| Crystal | Symmetry | Case | Theory | Cell volume per atom [Å3/atom] | observed |
|---|---|---|---|---|---|
| MgBeSi2As4 | I-4 | -3% biaxial strain in the (001) plane | mBEEF | 20.3 | - |
| Co$_6$PdRu | Pmm2, orthorhombic | - | PET-OMat-S (machine-learned potential) | 11.9 | - |
| perovskite-type BRh$_3$Sm | - | - | GGA-PBEsol | 14.6 | volume 14.76 Å³/atom (diffraction) |
| BeMgGe2P4 | I-4 | - | r²SCAN | 19.7 | - |
| LaO$_2$TeY | I4mm, tetragonal | - | r²SCAN+rVV10 | 20.5 | - |
| Sc5PSe4 | I4/m | -1.6% uniaxial strain along [100] | GGA-PBEsol | 19.3 | - |
| Cu$_8$ScSi$_8$U$_3$ | I4mm, tetragonal | +4.5% biaxial strain in the (001) plane | GGA-PBEsol | 15.5 | - |
| CoFeIr$_2$ | Pmmn, orthorhombic | -1% biaxial strain in the (001) plane | GGA-PBEsol | 12.1 | - |
| C$_2$SeSnTa$_4$ | P$\bar{6}$m2, hexagonal | -1.5% uniaxial strain along [1-100] | r²SCAN | 15.2 | - |
| C$_2$H$_5$PO$_2$ | P1, triclinic | at 4 GPa | rVV10 | 8.1 | - |
| Pd$_6$TaZn | P4/mmm, tetragonal | at 12 GPa | HSE12s | 14.1 | - |
| Sc3MoN4 | P2/c | - | r²SCAN | 10.9 | - |
| Zr2NiAu | Pmc21 | - | GGA-PBEsol | 18.1 | - |
| C$_{13}$H$_6$Se$_{12}$ | P$\bar{1}$, triclinic | - | r²SCAN+D3(BJ) | 16.9 | - |
| Al$_4$Co$_3$Cu | P3m1, trigonal | - | r²SCAN+rVV10 | 12.9 | - |
| Ca$_2$Cu$_2$O$_2$S$_2$Zn | I4/mmm, tetragonal | +3% biaxial strain in the (100) plane | SevenNet-l3i5+D3(BJ) (machine-learned potential) | 14.7 | - |
| AlNi$_4$Ru$_3$ | Pmmm, orthorhombic | +0.75% biaxial strain in the (001) plane | GGA-PBEsol | 12.0 | - |
| C$_6$Ta$_3$Ti$_2$W | P$\bar{3}$m1, trigonal | -1% uniaxial strain along [11-20] | vdW-DF3-opt1 | 10.5 | - |
| CoSi$_2$Ti$_2$V | R3m, rhombohedral | - | GGA-PBEsol | 14.0 | - |
| ordered SnCdSe$_{1.5}$Te$_{0.5}$ | C2/m, monoclinic | at 0.5 GPa | SOGGA | 24.8 | - |
| tungsten telluride | P$\bar{6}$m2, hexagonal | -1% biaxial strain in the (0001) plane | r²SCAN+rVV10 | 26.0 | - |
| PbHgSeTe | P2/m | - | PET-MAD-S 1.6 (machine-learned potential) | 29.8 | - |
| HgMg$_5$S$_4$Se$_2$ | P3m1, trigonal | - | GGA-PBEsol | 24.2 | - |
| CaCrRh$_2$ | P4/mmm, tetragonal | - | GGA-PBEsol | 15.8 | - |
| AuBiGe$_4$Sb$_4$ | P2, monoclinic | at 3 GPa | r²SCAN | 23.8 | - |
| beta′-molybdic oxide | - | at 3 GPa | PET-OMAD-S (machine-learned potential) | 12.5 | MoO3 (P21/c) at ambient pressure: volume 13.34 Å³/atom (diffraction) |
| Ca$_3$GeNi$_7$Si | R3m, rhombohedral | - | r²SCAN+rVV10 | 14.6 | - |
| AsBiLaLu | R3m, rhombohedral | - | GGA-PBEsol | 28.4 | - |
| Co$_3$Mn$_3$Ni$_2$ | Immm, orthorhombic | +2% biaxial strain in the (100) plane | PET-OMat-S (machine-learned potential) | 11.7 | - |
| Au$_2$BiF$_8$Sr | P$\bar{1}$, triclinic | - | SevenNet-l3i5 (machine-learned potential) | 17.2 | - |
| Ge$_2$Ni$_2$U | I4/mmm, tetragonal | - | HSE | 16.0 | volume 15.96 Å³/atom (diffraction) |
| C$_3$Si$_2$Sn$_3$ | Fmm2, orthorhombic | - | OFR2 | 17.1 | - |